First-principles data

compound  symmetry  case  theory  remark  result  experiment
tetragonal Ce1 Co1 In5  P4/mmm  -  optB88-vdW  -  volume 23 Å³ per atom  volume = 22.80 Å³/atom (diffraction)
beta-lithium aluminide  -  -  HSE06 hybrid DFT  -  formation energy -0.2 eV per atom  formation enthalpy = -48.1 kJ/mol, or -0.249 eV/atom (298 K)
tetragonal copper iron selenide (CuFeSe2)  P-42m  -  DFT (PBEsol)  -  calculated band gap 0.1 eV  -
cubic S4 Sc2 Zn1  Fd-3m  -  DFT (PBEsol)  -  lattice constant a 10.395 Å  a = 10.481 Å (cubic spinel, powder X-ray diffraction)
CrB-type yttrium monosilicide  Cmcm  -  LAK  -  volume 22 Å³ per atom  -
phenakite (beryllium silicate)  -  -  DFT (PBEsol)  -  static dielectric constant 6  static permittivity = 6.21 (phenacite, single crystal, at 1 MHz, average over directions, two-terminal with edge corrections)
rock-salt NaF  Fm-3m  on the r2SCAN structure  r2SCANh  -  calculated least direct gap 8.33 eV  band gap = 11.5 eV (approximate value)
rock-salt manganese sulfide  -  on the r2SCAN structure  HSE06 hybrid DFT  -  calculated band gap 2.9 eV  -
ottemannite tin sesquisulfide  Pnma  -  PET-MAD (a learned potential that was trained on r2SCAN), at its own relaxed structure and not DFT's  -  volume 25 Å³ per atom  volume = 23.28 Å³/atom (diffraction)
scheelite-type potassium periodate  -  -  RPBE  -  static dielectric constant 8  static permittivity = 5.09 (scheelite structure, polycrystal, 298 K)
monoclinic chromium(II) sulfide (CrS)  C2/c  -  revPBE  -  volume 16 Å³ per atom  CrS (P63/mmc): volume = 14.81 Å³/atom (diffraction)
Na3Si17  Fd-3m  -  rev-vdW-DF2  -  volume 20 Å³ per atom  -
monoclinic erbium chloride (ErCl3)  C2/m  -  vdW-DF-cx  -  lattice constant a 6.742 Å; lattice constant b 11.654 Å; lattice constant c 6.481 Å; cell angle β 110.22 degrees  -
alpha′-NaV2O5  -  -  r2SCAN+U  -  spin moment of V 0.39 μB  -
orthorhombic Ag8 Se6 Sn1  Pmn21  -  DFT (PBEsol)  it relaxed far from the starting structure  lattice constant a 7.981 Å; lattice constant b 7.674 Å; lattice constant c 10.862 Å  a = 11.07 Å (β', 298 K, on the paper's own axes)
TaCl5  C2/m  -  vdW-DF-cx  -  formation energy -1.5 eV per atom  formation enthalpy = -857 kJ/mol (298 K)
pyrochlore yttrium dititanate  -  -  optB86b-vdW  -  calculated least direct gap 2.86 eV  -
cubic iron aluminate (FeAl2O4)  Fd-3m  -  r2SCANh  -  spin moment of Fe 3.29 μB  -
tetragonal mercurous chloride (HgCl)  I4/mmm  -  PBE0  -  volume 30 Å³ per atom  volume = 27.35 Å³/atom (diffraction)
KTaO3  Pm-3m  -  r2SCAN+rVV10  -  isotropic shear modulus 137 GPa; isotropic Young's modulus 339 GPa; isotropic Poisson's ratio 0.235; elastic constant C11 474 GPa; elastic constant C12 83.6 GPa; elastic constant C13 83.6 GPa  shear modulus = 124 GPa, Young's modulus = 316 GPa, Poisson's ratio = 0.27, C11 = 431 GPa (cubic, single crystal, 298 K), C12 = 102.7 GPa (cubic perovskite, single crystal, Brillouin scattering)
rock-salt europium sulfide  -  on the r2SCAN+rVV10 structure  HSE06 hybrid DFT  -  calculated band gap 0.3 eV  optical gap = 1.65 eV
tetragonal diiron boride  -  -  PBE+D3  -  spin moment of Fe 1.77 μB  ordered moment = 1.9 μB (tetragonal CuAl2-type, for Fe)
LiH  Fm-3m  on the r2SCAN structure  r2SCAN0  -  calculated band gap 5.1 eV  -
alpha-manganese molybdate  -  -  r2SCAN meta-GGA  -  lattice constant a 10.478 Å; lattice constant b 9.479 Å; lattice constant c 7.143 Å; cell angle β 106.72 degrees  a = 10.469, b = 9.516, c = 7.143 Å (single crystal, single-crystal X-ray diffraction, on the paper's own axes)